DFT results

At the DFT-PBEsol level, the (001) surface of Y2SnTe4 [C2/m] (6.8 Å film) shows a surface energy per unit area of 0.94 J m⁻².
At the DFT-r2SCAN level, the Ge_Si defect in UFe₂CSi [Cmcm] (with 25% germanium) (remark: doubtful) shows a density of electronic states g(E) within roughly 0.4 eV on either side of the Fermi level of 0.888 states/eV per atom, an electron spin polarization in an energy window around E_F of 37.99 %, a net spin magnetic moment per cell of 2.583 Bohr magnetons and a maximum local spin moment of 1.746 Bohr magnetons.
According to r2SCAN+rVV10, CuTi₄InSe₈ [I4̄m2] has a density of electronic states g(E) within roughly 0.4 eV on either side of the Fermi level of 0.482 states/eV per atom, an electron spin polarization in an energy window around E_F of 82.36 % and a maximum local spin moment of 0.830 Bohr magnetons.
According to PBEsol+DMFT, the half-Heusler HoNiBi (110) surface (film thickness 4.5 Å) has a largest paramagnetic-state d-shell local moment at long times of 0.023 Bohr magnetons and a largest instantaneous d-shell magnetic moment of 0.947 Bohr magnetons.
According to DFT (LDA), the alpha-BaCu₂S₂ (001) surface (film thickness 5.1 Å) has an electron affinity (EA) of 3.18 eV.
According to PET-OMat-S (machine-learned potential), the Zr_Cd defect in cadmium(II) selenide (CdSe) [Fm3̄m] (1 out of 27) has a substitution energy of -2.11 eV.
According to DFT-PBEsol, the Zn_Ge defect in Sr₂Pt₃Al₄Ge [P4̄m2] (1 out of 4) has a density of electronic states g(E) within roughly 0.4 eV on either side of the Fermi level of 0.495 states/eV per atom.
According to DFT-HSE06, the BaSrPtGe (112̄0) surface [R3m] (film thickness 11.0 Å) has a workfunction of 2.79 eV.
At the DFT-r2SCAN level, the MgSc₄PtCu₂ (101̄0) surface [R3̄m] (film thickness 6.7 Å) shows a density of electronic states g(E) within roughly 0.2 eV on either side of the Fermi level of 0.824 states/eV per atom.
According to DFT-HSE06, the neutral V_Se defect (site 3 of 5) in a sheet of Hf₃Zr₂Se₁₀ (30 atoms per supercell) (remark: doubtful: differences from other cells or methods may come from unequal k-meshes, smearings or other settings) has a calculated maximum gap around the Fermi energy of 1.254 eV.
At the optB88-vdW level, Cr₂MoCo₅ [Cmmm] (remark: doubtful: it includes the strain energy of another functional's geometry) shows a mixing energy relative to Cr₃Co₅ and Mo₃Co₅ in the Cmmm structure of -22.57 meV atom⁻¹.
According to DFT-PBEsol, Ni₃CoPt₂ [Pm] has a cell volume per atom of 12.1 A^3/atom.
According to MACE-MPA-0 (machine-learned potential), Mn₆SiGeC₂ [I4̄2m] has a ΔE_f of -0.22 eV per atom.
At the DFT-PBEsol level, Mg3Y3Pt2Al [P-62m] shows a lowest ω_opt(Γ) (< 0 if imaginary) of 74.58 1/cm.
At the DFT-PBEsol level, the LaCrF₆ (001) surface [Fm3̄m] (film thickness 4.2 Å) shows a maximum local spin moment of 2.381 Bohr magnetons.
At the DFT-HSE06 level, P substituting for S (6-fold site) in AgBi2S3F [P21/m] (1 in 12) shows a calculated maximum gap around the Fermi energy of 0.944 eV and a calculated ε(lowest unoccupied) − ε(highest occupied) of 0.000 eV.
At the HSE06+D3(BJ) level, an atomically thin sheet of Hf₄VS₈Se₂ [Cm] (1L nanosheet) (remark: doubtful: the reference from which the result counts may be unsound) shows an electron affinity (EA) of 5.62 eV.
According to r2SCAN+SOC, the W_Hf defect (4-fold site) in Hf₃NbCN₂ [I4mm] (1 out of 15) has a density of electronic states g(E) within roughly 0.4 eV on either side of the Fermi level of 0.382 states/eV per atom.
At the DFT-HSE06 level, the Ti₂Ru (100) surface [I4/mmm] (film thickness 4.6 Å) shows a workfunction of 3.45 eV.
At the DFT-r2SCAN level, HfZrPd₂Ge₂ [Pmn2₁] shows a cell volume per atom of 16.9 A^3/atom.
According to BEEF-vdW, the Sn₄BiTe₅ (110) surface [I4/m] (film thickness 21.1 Å) has a workfunction of 3.94 eV.
According to DFT-HSE06, the In_Ge defect in Sn₂GeSi₂ [C2/m] (1 out of 6) (remark: doubtful: the cell isn't fully relaxed) has a calculated ε(lowest unoccupied) − ε(highest occupied) of 0.000 eV.
At the DFT-HSE06 level, the RhCu₂ (0001) surface [P3̄m1] (film thickness 12.5 Å) shows a calculated band-gap energy of 0.00 eV.
At the DFT-r2SCAN level, the neutral V_Al defect in LaInAl [P6̄m2] (36 atoms per supercell) shows a density of electronic states g(E) within roughly 0.4 eV on either side of the Fermi level of 0.524 states/eV per atom.
At the MS-PBEl level, the VAu₃ (0001) surface [P6₃/mmc] (film thickness 6.9 Å) (remark: not the ground state; doubtful: it includes the strain energy of another functional's geometry) shows a surface energy per unit area of 0.92 J m⁻².
According to DFT-HSE06, the (010) surface of BaHOBr [Pnma] (6.5 Å film) has a calculated band-gap energy of 5.22 eV.
At the DFT-PBEsol level, Ce4Te3SeF4 [I4mm] shows a ΔE_f of -2.52 eV per atom.
At the DFT-HSE06 level, Re substituting for Al in L12 TiAl3 [Pm-3m] (1 in 24) shows a substitution energy of -0.70 eV.
At the DFT-PBEsol level, the Ag₂SnSTe₂ (100) surface [Cmc2₁] (film thickness 13.2 Å) shows a calculated band-gap energy of 0.28 eV.
At the DFT-r2SCAN level, orthorhombic dicadmium stannate shows a lattice parameter a of 5.586 Å, a cell parameter along the b axis of 9.938 Å and a unit-cell edge length c of 3.201 Å. When it is measured, a = 5.546, b = 9.888, c = 3.193 Å (diffraction, on the paper's own axes).
According to DFT-HSE06, F substituting for O in ilmenite NiTiO3 [R-3] (1 in 24) (remark: not the ground state; doubtful: it includes the strain energy of another functional's geometry) has a substitution energy of 0.47 eV.
According to r2SCAN+D4, the (0001) surface of trigonal Na3InCl6 [P-31c] (12.4 Å film) has a surface energy per unit area of 0.16 J m⁻².